FeInF6 in R-3m by HSE06 (remark: not the ground state) → formation energy -2.24 eV/atom
TaWZr2C4 in R-3m, no. 166 by PET-MAD-S 1.6 (machine-learned potential) (remark: without LO-TO splitting) → highest zone-center phonon 654 cm-1
BeMgO2 in I-42d, no. 122 by HSE06 → volume 9.0 Å³/atom
Sr3AsClBr2 in P4/mmm, +0.5% biaxial strain in the (001) plane by PBEsol → hole mass (harmonic mean over directions) 0.351 m_e, energy relative to the unstrained cell 0.481 meV/atom, mean in-plane stress, positive in tension 0.436 GPa
LiCuZnHfS4 in P222, no. 16, -2% uniaxial strain parallel to [010] by HLE16 → hole mass (harmonic mean over directions) 2.264 m_e
BeZnPb2As4 in I-42m, no. 121 by HLE17 → reflectance at 589 nm 42.12 %, refractive index at 589 nm 3.043, extinction coefficient at 589 nm 2.164, refractive index at 193 nm 1.109, extinction coefficient at 193 nm 2.189
RbHg4P3 in R-3m, no. 166 by MACE-MPA-0 (machine-learned potential) → shear modulus (Hill average) 12.85 GPa, Young's modulus (Hill average) 34.12 GPa, elastic constant C11 71.08 GPa, elastic constant C12 35.82 GPa, elastic constant C13 20.06 GPa, elastic constant C33 33.76 GPa
PF3 in Ama2 by r2SCAN+D3(BJ) → electron effective mass 2.01 m_e
CuZr2Sb3 in P-4m2, no. 115 by LDA → volume 21.1 Å³/atom [expt.: volume = 22.51 Å³/atom (diffraction)]
H2CoO2, two-dimensional (2D) nanosheet, uud spin arrangement by PBEsol (remark: doubtful) → energy relative to the parallel start 59.78 meV per Co atom
Al3Se2 in R-3m, no. 166 by HSE03 → computed band gap 0.00 eV
MgBe4SSe4 in R3m, no. 160, (10-10)-plane biaxial strain: +2% by EV93 → computed band gap 2.58 eV